InGa2AlSb4 [Pmm2], (100) in-plane biaxial strain of -1.5%
functional: SevenNet-0 (machine-learned potential)
mean atomic volume: 31.3 Å³ per atom

cubic germanium(II) telluride, (001) in-plane biaxial strain of +3%
functional: PBE
mean atomic volume: 29.3 Å³ per atom
expt.: unstrained GeTe (Fm-3m): volume = 27.27 Å³/atom (diffraction)

PtPd5Ge2Si [Pm], +1% [100] uniaxial strain
functional: PET-OMat-S (machine-learned potential)
mean atomic volume: 15.2 Å³ per atom

nickel trialuminide [R-3m], (0001) in-plane biaxial strain of +0.75%
functional: LDA
mean atomic volume: 13.7 Å³ per atom

VNbO4 [Cmmm], (010) in-plane biaxial strain of +2%
functional: PBEsol
mean atomic volume: 11.1 Å³ per atom

VSn2S3Se3 [P3m1]
functional: PBE+D3(BJ)
mean atomic volume: 22.0 Å³ per atom

zinc silicon diarsenide [R3m]
functional: PBEsol
mean atomic volume: 21.7 Å³ per atom

Ni2PCl [P-4m2], (001) in-plane biaxial strain of +3%
functional: PBE
mean atomic volume: 16.5 Å³ per atom

IrPtSi4 [R-3m], at 2 GPa
functional: r2SCAN
mean atomic volume: 15.4 Å³ per atom

LiNiOS [R3m], pressurized to 16 GPa
functional: RPBE
mean atomic volume: 10.2 Å³ per atom

SnZnSSe [P4/mmm]
functional: LDA
mean atomic volume: 20.6 Å³ per atom

ordered Ta0.5Nb0.5N [P3m1]
functional: r2SCAN
mean atomic volume: 13.1 Å³ per atom

CuIn2 [C2/m]
functional: PET-MAD-S 1.6 (machine-learned potential)
mean atomic volume: 20.6 Å³ per atom

MgInB2C2 [Pmm2]
functional: PET-MAD-S 1.6 (machine-learned potential)
mean atomic volume: 11.6 Å³ per atom

Pt3Ag [Cmmm]
functional: PET-OMat-S (machine-learned potential)
mean atomic volume: 15.9 Å³ per atom
expt.: Pt3Ag (Pm-3m): volume = 14.83 Å³/atom (diffraction)

CrI2O7 [Cmcm]
functional: PBE+U
mean atomic volume: 15.6 Å³ per atom

nickel cobalt sulphide [Fd-3m], +1.5% [001] uniaxial strain
functional: PBEsol
mean atomic volume: 14.0 Å³ per atom

Ag2GaAlS4 [Aem2]
functional: PBE
mean atomic volume: 22.3 Å³ per atom

K2NaGaAs2 [Ibam]
functional: PET-MAD-S 1.6+D3(BJ) (machine-learned potential)
mean atomic volume: 26.5 Å³ per atom
expt.: volume = 27.31 Å³/atom (diffraction)

tetragonal rutile tin(IV) oxide
functional: MACE-MPA-0+D3(BJ) (machine-learned potential)
mean atomic volume: 12.3 Å³ per atom
expt.: volume = 11.92 Å³/atom (diffraction)

ordered AlP0.5As0.5 [P3m1], +1% [0001] uniaxial strain
functional: LDA
mean atomic volume: 21.3 Å³ per atom

NbCd3 [Pm-3m]
functional: PBEsol
mean atomic volume: 19.0 Å³ per atom
expt.: volume = 18.72 Å³/atom (diffraction)

Mg4SSeTe2 [P-42m], (001) in-plane biaxial strain of +0.5%
functional: LDA
mean atomic volume: 27.6 Å³ per atom

Al2PSb [R3m], at 0.5 GPa
functional: PBE
mean atomic volume: 25.0 Å³ per atom

W3AlC2 [P63/mmc]
functional: PET-OMat-S (machine-learned potential)
mean atomic volume: 12.5 Å³ per atom

GaAlAs2 [R3m], -0.8% biaxial strain in the (0001) plane
functional: MACE-MPA-0 (machine-learned potential)
mean atomic volume: 23.2 Å³ per atom

Rb4TiPtBr12 [P-3m1], (0001) in-plane biaxial strain of -1.6%
functional: CHGNet 0.3.0+D3(BJ) (machine-learned potential)
mean atomic volume: 30.0 Å³ per atom

ordered Sn0.25Si0.75 [R3m], -1.5% [0001] uniaxial strain
functional: GFN1-xTB (tight binding)
mean atomic volume: 24.0 Å³ per atom

CsGaOSe [Pmm2]
functional: MACE-MPA-0 (machine-learned potential)
mean atomic volume: 26.2 Å³ per atom

Sr2ZrTiO6 [I4/m], at 4 GPa
functional: r²SCAN+rVV10
mean atomic volume: 12.5 Å³ per atom

In2AlSb3 [I-4m2]
functional: PBEsol
mean atomic volume: 33.2 Å³ per atom

hcp Ni [P63/mmc], spins alternating (11-20) planes
functional: PBEsol
mean atomic volume: 10.4 Å³ per atom
expt.: Ni (Fm-3m): volume = 10.94 Å³/atom (diffraction)